Simulation summary

Be12Nb [I4/mmm], neutral Nb-on-Be antisite (12-fold site), 52-atom cell by BLYP => mean density of states in a window of roughly ±0.4 eV centred on EF 0.209 states/eV per atom
RhSn2 [I4/mcm], Pd substituting for Rh, 1 in 8 by r2SCAN+SOC => mean density of states in a window of roughly ±0.4 eV centred on EF 0.350 states/eV per atom
DyAg2In intermetallic [Fm-3m, cubic], v_Dy^× defect, 32-atom supercell by PBEsol (remark: doubtful: the cells may be in different spin or electronic states, so their differences needn't come from the stated change) => mean density of states in a window of roughly ±0.4 eV centred on EF 1.468 states/eV per atom, spin polarisation of the electronic states near the Fermi level -68.43 %
Hf2TiSi2 (hafnium titanium silicide) [P4/mbm, tetragonal] by PBEsol => mean density of states in a window of roughly ±0.4 eV centred on EF 0.782 states/eV per atom
Sr2Ir3AgSn4 [P-4m2], neutral Ir-on-Sn antisite (site 2 of 3), 30-atom cell by HSE06 => mean density of states in a window of roughly ±0.4 eV centred on EF 0.510 states/eV per atom
La4GeAs2 [I-42d, tetragonal], In_Ge defect, substituted fraction x = 1/4 by PBEsol => mean density of states in a window of roughly ±0.4 eV centred on EF 0.780 states/eV per atom
Mn3B2 (manganese boride) [P4/mbm, tetragonal], v_Mn^× defect (4-fold site), 40-atom supercell by LDA (VWN) => mean density of states in a window of roughly ±0.4 eV centred on EF 0.987 states/eV per atom, spin polarisation of the electronic states near the Fermi level 29.19 %, total spin magnetic moment of the cell 27.95 μB, maximum local spin moment 1.326 μB
AlTa4C3 MAX phase, Ti_Ta defect (6-fold site), 4.17% Ti doping by PBEsol => mean density of states in a window of roughly ±0.4 eV centred on EF 0.292 states/eV per atom
Pt2SSe2Te [Cm, monoclinic], I_S defect (site 1 of 2), substituted fraction x = 1/6 by HSE06+D3(BJ) => mean density of states in a window of roughly ±0.4 eV centred on EF 0.194 states/eV per atom
Mo2TaS3Se3 [Cm, monoclinic], Se_i^× defect, 27-atom supercell by rev-vdW-DF2 => mean density of states in a window of roughly ±0.4 eV centred on EF 0.240 states/eV per atom
Sr9In3O2 [P-3m1], neutral In-on-Sr antisite (12-fold site), 28-atom cell by vdW-DF3-opt1 => mean density of states in a window of roughly ±0.4 eV centred on EF 0.769 states/eV per atom
Zr2PdSb3 (zirconium palladium antimonide) [P-4m2, tetragonal] by r2SCAN-L => mean density of states in a window of roughly ±0.4 eV centred on EF 0.509 states/eV per atom
L21 AlCo2Nb by HSEsol => mean density of states in a window of roughly ±0.4 eV centred on EF 0.214 states/eV per atom, spin polarisation of the electronic states near the Fermi level 46.98 %, maximum local spin moment 1.363 μB; vs experimental value: ordered moment = 0.67 μB (for Co)
Co2Pd3Ni2 [R3m], Cu substituting for Co (next to 6 Co and 6 Pd), 25% Cu by PBEsol => mean density of states in a window of roughly ±0.4 eV centred on EF 1.206 states/eV per atom, spin polarisation of the electronic states near the Fermi level -55.61 %, total spin magnetic moment of the cell 9.557 μB, maximum local spin moment 1.955 μB
MnP-type MoAs by HSEsol => mean density of states in a window of roughly ±0.4 eV centred on EF 0.403 states/eV per atom
MgFe2 intermetallic [Fd-3m, cubic], v_Fe^× defect, 24-atom supercell by GAM => mean density of states in a window of roughly ±0.4 eV centred on EF 0.957 states/eV per atom, spin polarisation of the electronic states near the Fermi level -61.93 %, maximum local spin moment 2.816 μB
NiCaCN [P4/nmm, tetragonal] by SCAN => mean density of states in a window of roughly ±0.4 eV centred on EF 0.284 states/eV per atom
CuWS4 (copper tungsten sulfide) [C2/c, monoclinic] by r2SCAN+rVV10 => mean density of states in a window of roughly ±0.4 eV centred on EF 0.485 states/eV per atom
CoNi6Ge4 [P3m1], neutral Ge vacancy (next to 10 Ni), 33-atom cell by HISS => mean density of states in a window of roughly ±0.4 eV centred on EF 0.361 states/eV per atom
WGe2 (tungsten germanide) [I4/mmm, tetragonal], Ni_Ge defect, 5.56% Ni doping by optB86b-vdW => mean density of states in a window of roughly ±0.4 eV centred on EF 0.376 states/eV per atom
Fe6CoGe [P4/mmm], neutral Fe-on-Ge antisite, 32-atom cell by r2SCAN => mean density of states in a window of roughly ±0.4 eV centred on EF 0.466 states/eV per atom, spin polarisation of the electronic states near the Fermi level -31.04 %, total spin magnetic moment of the cell 73.62 μB, maximum local spin moment 2.879 μB
B11 AuTi [P4/nmm, tetragonal], Rh_Au defect, substituted fraction x = 1/16 by HSE06 => mean density of states in a window of roughly ±0.4 eV centred on EF 0.421 states/eV per atom
B1 CrN by r2SCAN+rVV10 (remark: not the ground state) => mean density of states in a window of roughly ±0.4 eV centred on EF 0.495 states/eV per atom, spin polarisation of the electronic states near the Fermi level 84.40 %, maximum local spin moment 2.605 μB; vs experimental value: ordered moment = 2.4 μB (for Cr, in the orthorhombic phase below the Néel point, by neutron diffraction)
La3Pt4Ge4 (lanthanum platinum germanide) [Immm, orthorhombic], Ge_i^× defect, 33-atom supercell by PBEsol => mean density of states in a window of roughly ±0.4 eV centred on EF 0.599 states/eV per atom
La4Co2Zn2Cd [P2/m] by r2SCAN => mean density of states in a window of roughly ±0.4 eV centred on EF 0.823 states/eV per atom
NaCl-type ScSe, Zr_Sc defect, substituted fraction x = 1/16 by PBEsol => mean density of states in a window of roughly ±0.4 eV centred on EF 0.624 states/eV per atom
PdGa intermetallic [P213, cubic], Al_Ga defect, substituted fraction x = 1/16 by PBEsol => mean density of states in a window of roughly ±0.4 eV centred on EF 0.284 states/eV per atom
ZrCu2Zn10 intermetallic [P-1, triclinic], Au_Zn defect (10-fold site), substituted fraction x = 1/20 by PBEsol => mean density of states in a window of roughly ±0.4 eV centred on EF 0.314 states/eV per atom
Pd4Cu3Ga intermetallic [I4/mmm, tetragonal] by r2SCAN+SOC => mean density of states in a window of roughly ±0.4 eV centred on EF 0.262 states/eV per atom
MgIn2VO6 (magnesium indium vanadium oxide) [R3, rhombohedral], Mg_In^× defect (site 2 of 2), 40-atom supercell by LDA => mean density of states in a window of roughly ±0.4 eV centred on EF 0.323 states/eV per atom, spin polarisation of the electronic states near the Fermi level 82.67 %, total spin magnetic moment of the cell 3 μB, maximum local spin moment 0.803 μB
Li2CuAs (lithium copper arsenide) [P-3m1, trigonal], Na_Li defect, substituted fraction x = 1/36 by LDA => mean density of states in a window of roughly ±0.4 eV centred on EF 0.065 states/eV per atom
Ba2PdAu3Ga4 intermetallic [P-4m2, tetragonal], v_Ga^× defect (site 2 of 3), 30-atom supercell by r2SCAN+SOC => mean density of states in a window of roughly ±0.4 eV centred on EF 0.517 states/eV per atom